Simulation summary

* Li2PdIn (F-43m): DFT-PBEsol bulk modulus 68 GPa
* L10 PdAu (P4/mmm, No. 123): vdW-DF-C09 (remark: doubtful) density of states within about 0.4 eV of the Fermi level 0.928 states/eV per atom
* Be$_{2}$Ge$_{2}$PSbAs$_{2}$ (C2, No. 5): DFT-PBEsol (remark: doubtful: it relaxed to a cell whose proportions differ from the given one's by over 8%) volume 20.2 Å³/atom
* Cd$_{3}$Hg$_{2}$ZnTe$_{6}$ (Cm, No. 8), ε$_{biax}$ = -1.5% in the (001) plane: DFT-r2SCAN volume 33.6 Å³/atom
* Ga4TeS3 (Pm), +2.25% shear strain between [100] and [010]: HSE06+D3 calculated smallest direct gap 2.009 eV, hole mass (harmonic mean over directions) 0.486 m_e, energy relative to the unstrained cell 1.402 meV/atom, shear stress 0.811 GPa
* CaCdPH (P6$_{3}$mc, No. 186), ε$_{biax}$ = +2% in the (0001) plane: DFT-HSE06 (remark: doubtful: two programs disagree under PBEsol) hole mass (harmonic mean over directions) 0.928 m_e
* Ga$_{2}$Te$_{5}$ (I4/m, No. 87), +2% [100] uniaxial strain: DFT-HSE06 lattice constant c 6.897 Å, density 5.555 g/cm³, mean distance to the nearest neighbour 2.699 Å, shortest distance from Te to its first shell of neighbours 2.647 Å, longest distance from Te to its first shell of neighbours 3.024 Å; vs experiment: unstrained Ga2Te5 (tetragonal, I4/m): a = 7.913, c = 6.848 Å, density 5.85 g/cm³
* Ba$_{2}$NiCu$_{3}$Si$_{2}$ (P3m1, No. 156): DFT-r2SCAN energy of formation -0.33 eV/atom
* SiS$_{2}$ (Pa-3, No. 205): mBEEF (remark: doubtful: it includes the strain energy of another functional's geometry) energy of formation -0.07 eV/atom; vs experiment: SiS2 (Ibam): formation enthalpy -250 kJ/mol (298 K, thermochemical tables)
* ZnO (P3m1), +1.2% biaxial strain in the (0001) plane: M08-HX calculated band gap 5.86 eV; vs experiment: unstrained ZnO (phase not stated): band gap 3.2 eV (probably optical gap)
* Ag$_{5}$Li$_{3}$ (P4/mmm, No. 123), ε$_{biax}$ = -0.5% in the (110) plane: DFT-HSE06 density of states within about 0.2 eV of the Fermi level 0.279 states/eV per atom
* MgMn$_{2}$Zn$_{3}$S$_{2}$Se$_{4}$ (Cm, No. 8): DFT-r2SCAN net moment 0.83 μB/atom
* In$_{4}$AlP$_{2}$Sb$_{3}$ (Imm2, No. 44): DFT-HSE06 calculated band gap 0.64 eV
* BaSrPt$_{2}$Sn$_{6}$ (Amm2, No. 38): DFT-PBEsol calculated band gap 0.00 eV
* ScAuGa (P-6m2, No. 187): DFT (LDA) energy of formation -0.80 eV/atom
* Ni2ZnSi2 (C2/m): DFT-PBEsol energy of formation -0.31 eV/atom